Na3SbSe3 (P213): calculated and measured properties

Highest zone-center phonon (calculated without LO-TO splitting): expt.: 214 cm⁻¹ (powder, FT-Raman) | calculated: r²SCAN+rVV10 227 cm⁻¹
Lattice constant a: expt.: 9.023 Å (single crystal, 123 K, single-crystal X-ray diffraction) | calculated: GGA-PBE 9.074 Å